Calculated properties

Q: What does r²SCAN give for KTa(PO$_4$)$_2$ [P-3, trigonal]?
A: The theoretical smallest valence-to-conduction band separation at the same k-point is 4.28 eV.

Q: What does r2SCAN+U give for cesium iron fluoride (CsFeF$_4$) [P4/mbm, tetragonal]?
A: The theoretical smallest valence-to-conduction band separation at the same k-point is 3.62 eV.

Q: What does HSE06 give for erbium vanadate [I4$_1$/a, tetragonal] (remark: 4f levels left out)?
A: The theoretical smallest valence-to-conduction band separation at the same k-point is 4.27 eV.

Task: estimate the HSE06 result for potassium dicyanamide [P1, triclinic].
Answer: theoretical smallest valence-to-conduction band separation at the same k-point 4.05 eV

Q: What does HSE06 give for rubidium gold oxide (RbAuO) [I4/mmm, tetragonal]?
A: The theoretical smallest valence-to-conduction band separation at the same k-point is 2.81 eV.

Task: estimate the HSE06 result for rubidium molybdenum selenide (Rb$_2$MoSe$_4$) [Pnma, orthorhombic].
Answer: theoretical smallest valence-to-conduction band separation at the same k-point 1.57 eV

Task: estimate the r²SCAN result for Ba$_3$Bi$_2$TeO$_9$ [C2, monoclinic].
Answer: theoretical smallest valence-to-conduction band separation at the same k-point 1.57 eV

Q: What does HSE06 give for BaTl4SnPo4 [R-3m]?
A: The theoretical smallest valence-to-conduction band separation at the same k-point is 0.82 eV.

Q: What does r2SCAN+U give for lithium manganese fluoride (Li$_2$Mn$_3$F$_8$) [P-1, triclinic]?
A: The theoretical smallest valence-to-conduction band separation at the same k-point is 4.18 eV.

Task: estimate the HSE06 result for barium beryllium phosphide (BaBe$_2$P$_2$) [I4/mmm, tetragonal].
Answer: theoretical smallest valence-to-conduction band separation at the same k-point 0.90 eV

Q: What does HSE06 give for Na2ZnAc2S5 [P3m1]?
A: The theoretical smallest valence-to-conduction band separation at the same k-point is 2.90 eV.

Task: estimate the HSEsol result for LiSrBi intermetallic [Pnma, orthorhombic].
Answer: theoretical smallest valence-to-conduction band separation at the same k-point 1.01 eV, volumetric mass density 5.99 g/cm3 and energy relative to competing phases -83 meV/atom

Task: estimate the PBE result for sodium manganese chromium fluoride (NaMnCrF$_6$) [P-31c, trigonal].
Answer: theoretical smallest valence-to-conduction band separation at the same k-point 1.86 eV

Task: estimate the HSE06 result for rubidium indium hydride (RbInH$_2$) [Pnma, orthorhombic].
Answer: theoretical smallest valence-to-conduction band separation at the same k-point 1.83 eV

In experiments on EuNbO4 (C2/c), the optical gap is 4.73 eV (from a fit that allows for excitons, at an unstated temperature, by diffuse reflectance, on a powder).
Q: What does r²SCAN give for europium orthoniobate [I4$_1$/amd, tetragonal]?
A: The theoretical smallest valence-to-conduction band separation at the same k-point is 0.66 eV.

Q: What does r2SCAN+rVV10 give for yttrium scandium chloride (YScCl$_6$) [R3, rhombohedral]?
A: The theoretical smallest valence-to-conduction band separation at the same k-point is 4.54 eV.

In the lab, As4O6 (monoclinic, P21/c) shows a band gap of 4.0 eV. In the lab, As4O6 (phase not stated) shows a density of 3870 kg/m³.
Task: estimate the HSE06+D3 result for arsenic(III) oxide [I-43m, cubic].
Answer: theoretical smallest valence-to-conduction band separation at the same k-point 4.38 eV, volumetric mass density 3.44 g/cm3 and energy relative to competing phases 73 meV/atom

Task: estimate the HSE06 result for AgReO4 [I41/a].
Answer: theoretical smallest valence-to-conduction band separation at the same k-point 3.56 eV

Q: What does HSE06 give for lithium copper fluoride (LiCuF$_2$) [R-3m, rhombohedral]?
A: The theoretical smallest valence-to-conduction band separation at the same k-point is 4.66 eV.

Task: estimate the HSE06 result for NaBF4 [P-43m].
Answer: theoretical smallest valence-to-conduction band separation at the same k-point 10.32 eV

Task: estimate the HSE06 result for Pb2ZnF6 [Cm].
Answer: theoretical smallest valence-to-conduction band separation at the same k-point 6.23 eV, volumetric mass density 7.25 g/cm3 and energy relative to competing phases 23 meV/atom

Q: What does r²SCAN give for Li11Ni2N5 [Cm]?
A: The theoretical smallest valence-to-conduction band separation at the same k-point is 1.34 eV.

Task: estimate the HSE06 result for strontium tantalum oxide (SrTa$_4$O$_{11}$) [P6$_3$22, hexagonal].
Answer: theoretical smallest valence-to-conduction band separation at the same k-point 5.23 eV and volumetric mass density 7.85 g/cm3

Q: What does PBE give for Cs4PtCrSe4 [Pmmn]?
A: The theoretical smallest valence-to-conduction band separation at the same k-point is 1.21 eV.

Task: estimate the HSE06 result for yttrium magnesium sulfide (Y$_2$Mg$_6$S$_9$) [P-31m, trigonal].
Answer: theoretical smallest valence-to-conduction band separation at the same k-point 3.48 eV, volumetric mass density 3.02 g/cm3 and energy relative to competing phases 24 meV/atom

Task: estimate the HSE06 result for sodium beryllium tin sulfide (Na$_2$BeSnS$_4$) [I-42m, tetragonal].
Answer: theoretical smallest valence-to-conduction band separation at the same k-point 3.47 eV

Q: What does HSE06 give for cadmium metagermanate [R-3c, rhombohedral]?
A: The theoretical smallest valence-to-conduction band separation at the same k-point is 2.93 eV.

Measurements on NbON (P21/c) find a band gap of 2.1 eV (film).
Task: estimate the HSE06 result for niobium(V) oxynitride [P3m1, trigonal].
Answer: theoretical smallest valence-to-conduction band separation at the same k-point 3.52 eV

Task: estimate the HSE06 result for Sr$_2$RhSbO$_6$ [P2$_1$/c, monoclinic].
Answer: theoretical smallest valence-to-conduction band separation at the same k-point 2.06 eV

Task: estimate the PBEsol result for α-sodium aluminum dioxide.
Answer: theoretical smallest valence-to-conduction band separation at the same k-point 4.93 eV

Task: estimate the HSE06 result for pyrochlore Lu$_2$Ru$_2$O$_7$.
Answer: theoretical smallest valence-to-conduction band separation at the same k-point 1.77 eV

Q: What does r2SCANh give for lithium aluminum disulfide [P4$_1$2$_1$2, tetragonal]?
A: The theoretical smallest valence-to-conduction band separation at the same k-point is 5.16 eV, the volumetric mass density is 1.99 g/cm3 and the energy relative to competing phases is 31 meV/atom.